Formula  Symmetry  System  Functional  Remark  Result  experimental value
MnCoPd₃Fe₃  Pmm2  -  SCAN  -  magnetic moment per atom 1.99 μB/atom  -
silica  Pccn  -  DFT-PBE  doubtful: it includes the strain energy of another functional's geometry  ΔHf -2.78 eV atom⁻¹  SiO2 (phase not stated): formation enthalpy = -911 kJ/mol
A-type lanthanum oxide  -  (112̄0)-plane biaxial strain: -4.5%  DFT-PBEsol  -  lowest zone-center optical phonon frequency (negative if imaginary) 112.4 cm-1; mean electronic dielectric constant ε∞ 4.999; orientationally averaged refractive index in the long-wavelength limit 2.236  unstrained La2O3 (P-3m1): electronic permittivity = 4 (refractive index squared), refractive index = 2
Ga3AlN4  Pmm2  -  HSE06@PBE  -  calculated direct band gap 3.579 eV  Ga3AlN4 (alloy, P63mc): band gap = 3.95 eV (film, 106 nm, 300 K, spectroscopic ellipsometry)
LiNbS2  P-6m2  -  DFT-PBEsol  -  volume per atom 15.6 Å³ per atom  LiNbS2 (P63/mmc): volume = 15.49 Å³/atom (diffraction)
TaNbCo6  P-6m2  +3.6% uniaxial strain along [1-100]  DFT-PBEsol  -  average strain perpendicular to the loading direction -0.953 %  -
Co2NiAgAl4  Pmmm  -1.5% uniaxial strain along [100]  PET-OMat-S (machine-learned potential)  -  volume per atom 12.9 Å³ per atom  -
ZrTi₃O₈  P4̄m2  +3% axial strain in the [001] direction  DFT-PBE  -  elastic strain energy 3.819 meV atom⁻¹; applied uniaxial stress (σ > 0 for tension) 3.314 GPa  -
Cs4BiTaCl12  R-3m  +1% biaxial strain in the (0001) plane, other dimensions held  DFT-PBE  -  calculated energy gap 1.23 eV  -
HfTaCSi  R3m  -  DFT-PBEsol  -  volume per atom 14.4 Å³ per atom  -
A15 Nb₃Au  -  +1.5% axial strain in the [110] direction  PET-OMAD-S (machine-learned potential)  -  volume per atom 17.4 Å³ per atom  unstrained Nb3Au (Pm-3n): volume = 17.73 Å³/atom (diffraction)
vanadium pentoxide  I4/mmm  -  DFT-PBE  -  density of states within about 0.2 eV of the Fermi energy 0.302 states/eV per atom  -
tungsten mononitride  P6₃/mmc  (0001)-plane biaxial strain: +1.5%  PET-OMat-S (machine-learned potential)  -  elastic strain energy 10.88 meV atom⁻¹; half-trace of the in-plane stress tensor (compression negative) 10.99 GPa  -
Li₃Al₂NiO₆  C2/m  -  DFT-PBEsol  -  ρ 3.906 g/cm^3; average nearest-neighbour interatomic distance 1.931 Å; unit-cell edge length a 4.942 Å; lattice parameter b 8.339 Å; c-axis length 5.053 Å; angle between the a and c axes of the conventional cell 110.4 °  -
WMo₃STe₇  Pm  -  MACE-MPA-0 (machine-learned potential)  doubtful: it includes the strain energy of another functional's geometry  ΔHf -0.27 eV atom⁻¹  -
B₃V₃N₈  Pm  -  PET-OMat-S+D3(BJ) (machine-learned potential)  -  volume per atom 9.6 Å³ per atom  -
HCdOCl  P6₃mc  -1.2% axial strain in the [112̄0] direction  DFT (LDA)  -  calculated direct band gap 2.135 eV  -
Na₂MnCoAs₂  P4̄m2  -  DFT-PBEsol  doubtful  ΔHf -0.33 eV atom⁻¹  -
zinc-blende SiGe  F-43m  -  rev-vdW-DF2  -  compression modulus 73 GPa  -
Ga₄TeSeS₂  Fmm2  -1% axial strain in the [001] direction  PET-OMAD-S (machine-learned potential)  -  volume per atom 22.5 Å³ per atom  -
MgBe₂As₂  P3̄m1  cell parameters taken from MgBe₂P₂  WC  -  calculated direct band gap 2.575 eV  -
MnP-type chromium phosphide  -  (001)-plane biaxial strain: -0.75%  DFT-r2SCAN  -  density of states within about 0.2 eV of the Fermi energy 0.742 states/eV per atom; elastic strain energy 1.711 meV atom⁻¹; half-trace of the in-plane stress tensor (compression negative) -3.020 GPa  -
K2TaNbO6  R3m  -1.5% biaxial strain in the (0001) plane  DFT (LDA)  doubtful  average nearest-neighbour interatomic distance 2.071 Å; shortest center-to-vertex distance in the K coordination polyhedron 2.738 Å; d_max from K to its first coordination shell 2.864 Å; εzz (z normal to the (0001) plane) 1.157 %  -
PZT 50/50  Pmm2  (010)-plane biaxial strain: +2.4%, cell clamped out of plane  DFT-PBE  -  average nearest-neighbour interatomic distance 2.042 Å; shortest center-to-vertex distance in the Ti coordination polyhedron 1.733 Å; d_max from Ti to its first coordination shell 2.109 Å  -
Ge3Si3N8  Pm  +0.5% uniaxial strain along [001]  PBEsol+D3(BJ)  -  calculated direct band gap 3.164 eV  -
Fe₂CoPt₅Ni₂  P4mm  (100)-plane biaxial strain: +1%, cell clamped out of plane  EAM (force field)  -  elastic strain energy 3.676 meV atom⁻¹; half-trace of the in-plane stress tensor (compression negative) 4.538 GPa  -
Y₂ScAlO₆  P4/mmm  -  DFT-r2SCAN  -  ρ 5.060 g/cm^3; average nearest-neighbour interatomic distance 2.031 Å; unit-cell edge length a 3.864 Å; c-axis length 7.601 Å; average Y-site bond length (12 nearest neighbors) 2.718 Å  -
GeSi₅C₆  P3m1  cell parameters taken from SnSi₅C₆  GFN1-xTB (tight binding)  -  electron band mass 0.67 mₑ  -
InGa2AlO6  R3  -  MACE-MPA-0 (machine-learned potential)  -  volume per atom 10.4 Å³ per atom  -
NbHfO₄  Cmmm  cell parameters taken from NbTiO₄  DFT-PBE  without LO-TO splitting  highest Γ-point phonon frequency 845 cm-1  -
Co₂Ni₃Si₁₀  I4/mmm  (001)-plane biaxial strain: -1.5%  DFT-PBEsol  -  unit-cell edge length a 3.719 Å; c-axis length 27.17 Å; ρ 5.079 g/cm^3; average nearest-neighbour interatomic distance 2.290 Å; shortest center-to-vertex distance in the Si coordination polyhedron 2.279 Å; d_max from Si to its first coordination shell 2.757 Å  -
MnFe2Au  Pmm2  -  DFT-PBE  not the ground state  volume per atom 13.9 Å³ per atom  -